Computed values

DFT-LDA predicts that ScNbSe2Te2 (P-6m2) (lattice fixed to that of YNbSe2Te2) has a computed band gap of 0.00 eV.
DFT (PBE) gives Cs2SnBr2I4 (Imm2) a computed band gap of 0.51 eV. In the lab, Cs2SnBr2I4 (alloy, Fm-3m) shows an optical gap of 1.4 eV (film, UV-vis-NIR absorption edge).
r2SCAN meta-GGA gives Zr2Ti2Hf3Si5 (C2) (at 1.5 GPa) a computed band gap of 0.00 eV.
HSE06@PBE predicts that ordered In0.5Al0.5As (F-43m) has a computed band gap of 1.36 eV.
DFT (PBEsol) predicts that ordered Hf0.5Ti0.5O2 (Pnc2) ((001) biaxial strain, ε = +1.2%) has a computed band gap of 3.06 eV. Experimentally, Hf0.5Ti0.5O2 (orthorhombic, Pbcn) has an optical gap of 3.42 eV (film, annealed, indirect allowed transition, XPS Hf:Ti 0.38:0.62, optical absorption).
WC predicts that HfMoCN (P3m1) ((0001) biaxial strain, ε = -3.6%) has a computed band gap of 0.00 eV.
GW (G0W0 from PBE) predicts that alpha-lithium aluminate (R-3m) ((0001) biaxial strain, ε = -0.75%) has a computed band gap of 9.53 eV.
vdW-DF-cx predicts that AgCu3O2 (R-3m) has a computed band gap of 0.65 eV.
DFT (PBE) predicts that BaPbSn2O6 (P4/mmm) (shear strain of +3.6% between the [110] and [001] directions) has a computed band gap of 1.22 eV.
DFT (PBE) predicts that Sr2TiRuO6 (I4/m) has a computed band gap of 0.00 eV.
DFT-LDA predicts that beryllium sulfate (BeSO4) (F-43m) has a computed band gap of 6.12 eV.
HSE06@PBE gives orthorhombic CsPbBr3 (Pnma) a computed band gap of 3.62 eV.